Simulation summary

Within BEEF-vdW, Ni7AgIn4 (space group Imm2) is found to have a calculated VBM–CBM gap of 0.00 eV. CrVZrN3 (space group P3m1) was studied in WC, where its calculated VBM–CBM gap equals 0.00 eV. Within DFT (PBEsol), SnF2 (space group P4/nmm) (at the lattice parameters of PbF2) is found to have a calculated VBM–CBM gap of 2.96 eV. Within WC, ordered RbZn1.5Cd2.5PAs2 (space group Fmm2) is found to have a calculated VBM–CBM gap of 0.30 eV. K2BaIrO4 (space group I-4m2) (+2% biaxial strain in the (001) plane, other dimensions held) was studied in DFT (PBEsol) (remark: doubtful: two programs disagree under PBEsol), where its calculated VBM–CBM gap equals 0.46 eV. α-hexacelsian (BaAl2Si2O8) was studied in HSE06 hybrid DFT, where its calculated VBM–CBM gap equals 6.73 eV. Within HSE06 hybrid DFT, Co2PdSiO4 (space group Fmm2) is found to have a calculated VBM–CBM gap of 0.99 eV. Ni3In (space group Pm-3m) (+3.6% shear strain between [110] and [001]) was studied in WC, where its calculated VBM–CBM gap equals 0.00 eV. As measured, unstrained Ni3In (P63/mmc) has a band gap of 0 eV (a metal, no gap). SrTiIrAl (space group F-43m) was studied in N12, where its calculated VBM–CBM gap equals 0.39 eV. Within HSE06 hybrid DFT, ordered GeS0.5Te1.5 (space group P-3m1) (at the lattice parameters of Hf2STe3) is found to have a calculated VBM–CBM gap of 0.00 eV. Within HSE06 hybrid DFT, Mn4P3 (space group C2/m) (under an applied pressure of 12 GPa) is found to have a calculated VBM–CBM gap of 0.00 eV. Within HSE06 hybrid DFT, Ti5CoZn4 (space group P4/mmm) is found to have a calculated VBM–CBM gap of 0.00 eV. In2BSbAs2 (space group Imm2) (-0.5% uniaxial strain along [100]) was studied in DFT (PBEsol), where its calculated VBM–CBM gap equals 0.00 eV. CoPtCu3Al3 (space group P4mm) was studied in PBEsol+SOC, where its calculated VBM–CBM gap equals 0.00 eV. Within DFT (PBEsol), B2 PdAl (biaxial ε∥ = -0.8%, (001) plane) is found to have a calculated VBM–CBM gap of 0.00 eV. Within HSE06 hybrid DFT, HfTi2Cr2N5 (space group R3m) is found to have a calculated VBM–CBM gap of 0.00 eV. B-Ta2O5 (biaxial ε∥ = -2%, (100) plane) was studied in HSE06 hybrid DFT, where its calculated VBM–CBM gap equals 4.60 eV. In the lab, unstrained Ta2O5 (phase not stated) shows a band gap of 4.0 eV (approximate). Within PBEsol+DMFT, pyrite-type PdS2 (under an applied pressure of 4 GPa) is found to have a calculated VBM–CBM gap of 0.00 eV. In experiments on PdS2 (Pbca) at ambient pressure, the band gap is 0.8 eV (powder, upper end of quoted experimental range 0.7-0.8 eV). AgCuSO4 (space group I-4) was studied in HSEsol, where its calculated VBM–CBM gap equals 2.08 eV. WCo3CuAl3 (space group P4mm) was studied in HSE06 hybrid DFT, where its calculated VBM–CBM gap equals 0.00 eV. Within HSE06 hybrid DFT, HfTaTeSSe2 (space group Pm) ((001) plane strained biaxially by +2.4%, remaining dimensions unchanged) is found to have a calculated VBM–CBM gap of 0.00 eV. Within DD-RSH-CAM, Cd2AlIn3S8 (space group R-3m) is found to have a calculated VBM–CBM gap of 2.86 eV. MgPbSSe (space group P-6m2) (biaxial ε∥ = -0.8%, (0001) plane) was studied in SCAN, where its calculated VBM–CBM gap equals 0.89 eV. Within HSE06 hybrid DFT, ordered GeS0.5Se0.5Te (space group P2) (at the lattice parameters of Sn2SSeTe2) is found to have a calculated VBM–CBM gap of 1.13 eV.